Pr3HoO6 (space group R-3, rhombohedral), (21-31) surface plane
functional: r²SCAN
surface energy: 1.20 J/m2

zinc-blende MgSe (space group F-43m)
functional: r²SCAN+rVV10
bulk modulus: 51 GPa
measured: MgSe (Fm-3m): bulk modulus = 62.8 GPa (powder, energy-dispersive X-ray diffraction under pressure)

La3N2 (space group C2/m, monoclinic), (001) surface plane
functional: r²SCAN+rVV10
work function: 3.45 eV

ilmenite-type MgMnO3
functional: r²SCAN+U
density: 4.37 g/cm³
energy above competing phases: -5 meV/atom

Sc3RhAl3Ge2 (space group P-62m)
functional: r²SCAN+rVV10
shear modulus: 85 GPa
Young's modulus: 204 GPa

La2Pt6Al (space group P-3m1, trigonal)
functional: r²SCAN
bulk modulus: 152 GPa

Ag2SiS3 (space group P2_1/c, monoclinic)
functional: HSE06
calculated least direct gap: 2.71 eV
calculated band gap with spin-orbit coupling: 2.51 eV

PrPt5 (space group P6/mmm, hexagonal), (11-21) surface plane
functional: r²SCAN
surface energy: 1.70 J/m2